First-principles data

Within HSE06, trigonal GaIn2La3 [P-3m1, #164] ((11-20)-plane biaxial strain: -0.8%) is found to have a volume of 29 Å³ per atom.
B2 RuV (at 12 GPa) was studied in HSE06, where its calculated band gap equals 0.0 eV. When RuV (CsCl type, Pm-3m) at ambient pressure is measured, the band gap is 0 eV (a metal, no gap).
triclinic As3Fe2Ti2Zr2 [P1, #1] was studied in r2SCAN+rVV10, where its calculated band gap equals 0.0 eV.
Within LDA, NaCl-type BiU is found to have a volume of 30 Å³ per atom. When it is measured, the volume is 32.22 Å³/atom (diffraction).
tetragonal MnP2SrV [I-4m2, #119] was studied in rVV10 (remark: doubtful), where its bulk modulus equals 64 GPa.
Within LDA, Ru2Pt7 [P-31m] is found to have a density of states within about 0.2 eV of the Fermi level of 1.429 states/eV per atom.
rock-salt YN [Fm-3m] was studied in PBEsol, where its volume equals 14 Å³ per atom. Experiment gives it a volume of 14.65 Å³/atom (diffraction).
Within r2SCAN+rVV10, ScInGaCrO6 [R3] is found to have a net magnetic moment of 0.3 μB per atom.
trigonal Sb4SnTe7 [P-3m1, #164] was studied in rev-vdW-DF2, where its formation energy equals -0.2 eV per atom. When it is measured, the formation enthalpy is -202.4 kJ/mol (powder, 298 K, EMF of concentration cells).
Within HSE06, Tl2SCl4Br2 [I4/mmm] is found to have a formation energy of -0.5 eV per atom.
rhombohedral La4Zn3 [R-3, #148] was studied in optB88-vdW, where its formation energy equals -0.2 eV per atom.
tetragonal Mn5Mo2 [I4/mmm, #139] was studied in r2SCAN (remark: doubtful), where its net magnetic moment equals 2.2 μB per atom.
orthorhombic AlSc5SnZr [Amm2, #38] was studied in PBEsol, where its density of states within about 0.2 eV of the Fermi level equals 1.564 states/eV per atom.
Within r2SCAN, hexagonal Ba2GeSnZn2 [P-6m2, #187] (+1.5% axial strain in the [0001] direction) is found to have a mean transverse strain of -0.274 %.
Co3V4O6F6 [C2] was studied in PBE+U, where its net magnetic moment equals 0.2 μB per atom.
tetragonal BiIn2Pd4SbZr4 [I-4, #82] ((001)-plane biaxial strain: +0.5%) was studied in r2SCAN, where its energy relative to the unstrained cell equals 0.624 meV/atom and its mean in-plane stress, positive in tension equals 0.926 GPa.
Cd5OTe4 [I-4m2] (-3.6% uniaxial strain along [001], other dimensions held) was studied in SevenNet-0+D3(BJ) (machine-learned potential) (remark: doubtful: it relaxed to a cell whose proportions differ from the given one's by over 8%), where its energy relative to the unstrained cell equals 6.599 meV/atom and its uniaxial stress, positive in tension equals -1.942 GPa.
Sr4GeSeBr2 [P2/m] was studied in TASK, where its onset of strong absorption (10 per μm) equals 2.238 eV, its reflectance at 589 nm equals 19.04 %, its refractive index at 589 nm equals 2.496, its extinction coefficient at 589 nm equals 0.331, its refractive index at 193 nm equals 1.857 and its extinction coefficient at 193 nm equals 0.883.
orthorhombic BeMgP4PbSn [Ama2, #40] was studied in SG4, where its energy relative to the I-4 order equals 24.54 meV/atom.
rhombohedral BiInSe2Te [R-3m, #166] was studied in HSE06+D3, where its volume equals 29 Å³ per atom.
Within rVV10, monoclinic C4H9N5 [C2/c, #15] ((001)-plane biaxial strain: -1.5%) (remark: doubtful) is found to have a hole mass (harmonic mean over directions) of 3.746 m_e.
Within HSE06, tetragonal Mg3SeTe2 [I-4m2, #119] is found to have a calculated smallest direct gap of 3.020 eV.
Within HSE06, monoclinic Cd3MgS10Zn6 [Pm, #6] is found to have a calculated smallest direct gap of 2.710 eV.
Within EV93, BaCdTiSe4 [P21/m] (remark: doubtful) is found to have a mean electron effective mass of 2.73 electron masses.